formula	space group	case	functional	remark	result	experiment
CrFe2Al	F-43m	-	SevenNet-0 (machine-learned potential)	-	E<sub>f</sub> -0.15 eV/atom	-
monoclinic niobium tungsten molybdenum selenide NbWMoSe<sub>6</sub>	Cm	-	r2SCAN+D3(BJ)	-	min. Mo–1NN distance 2.530 angstrom; longest Mo–X distance (X = first-shell neighbor) 2.545 angstrom	-
monoclinic C<sub>2</sub>N<sub>4</sub>O<sub>4</sub>Te<sub>3</sub>	C2/c	uniaxial strain ∥ [100]: +2%	HSEsol	-	calculated min. direct gap 1.290 eV	-
Eu	P63/mmc	-	DFT-r2SCAN	-	volume per atom 42.0 Å³ per atom	Eu (Im-3m): volume 48.86 Å³/atom (diffraction)
CoRu2Pd	P4/mmm	-	MACE-MPA-0 (machine-learned potential)	-	polycrystalline shear modulus in the Voigt-Reuss-Hill approximation 123.5 GPa; aggregate Young's modulus Y (VRH) 319.6 GPa; single-crystal elastic constant C11 442.8 GPa; single-crystal elastic constant C12 142.3 GPa; single-crystal elastic constant C13 201.3 GPa; single-crystal elastic constant C33 351.3 GPa	-
tetragonal magnesium silver phosphide MgAgP	P4/nmm	-	BEEF-vdW	-	polycrystalline shear modulus in the Voigt-Reuss-Hill approximation 32.98 GPa; aggregate Young's modulus Y (VRH) 86.33 GPa; single-crystal elastic constant C11 124.0 GPa; single-crystal elastic constant C12 39.78 GPa; single-crystal elastic constant C13 57.99 GPa; single-crystal elastic constant C33 118.5 GPa	-
rhombohedral SnSb<sub>2</sub>Te<sub>4</sub>	R-3m	uniaxial strain ∥ [1-100]: +0.75%	DFT-HSE06	-	calculated min. direct gap 0.482 eV	-
monoclinic C<sub>2</sub>H<sub>6</sub>N<sub>4</sub>Se<sub>2</sub>	P2<sub>1</sub>/c	-	DFT-r2SCAN	-	hole effective mass (harmonic mean over directions) 1.419 m₀	-
bcc Fe	Im-3m	+3% biaxial strain in the (110) plane	DFT-r2SCAN	-	calculated band-gap energy 0.00 eV	unstrained Fe (Im-3m): band gap 0 eV (a metal, no gap)
rhombohedral HfSeH<sub>2</sub>	R3m	-	vdW-DF2	-	incompressibility 94 GPa	-
K3RhClF5	Cm	-	DFT-PBEsol	without LO-TO splitting	highest optical phonon frequency at Γ 516 cm-1	-
monoclinic La-Au-Cu-Pt compound La<sub>2</sub>Au<sub>2</sub>CuPt<sub>3</sub>	Cm	+1.2% isotropic strain within the (001) plane	DFT-PBEsol	-	strain energy per atom 2.299 meV atom⁻¹; mean in-plane stress σ<sub>∥</sub> (positive = tensile) 1.635 GPa	-
monoclinic Ge<sub>6</sub>SnSi<sub>3</sub>C<sub>6</sub>	Pm	+1% isotropic strain within the (001) plane	TASK	-	calculated min. direct gap 0.602 eV	-
orthorhombic SnGe<sub>2</sub>SiO<sub>8</sub>	Cmmm	-	rigid-ion Morse (force field)	-	incompressibility 265 GPa	-
Sc5FePd4	P4/mmm	-	HISS	-	calculated band-gap energy 0.00 eV	-
orthorhombic GeSi<sub>2</sub>O<sub>6</sub>	C222	-	DFT-r2SCAN	-	longest Si–X distance (X = first-shell neighbor) 1.612 angstrom	-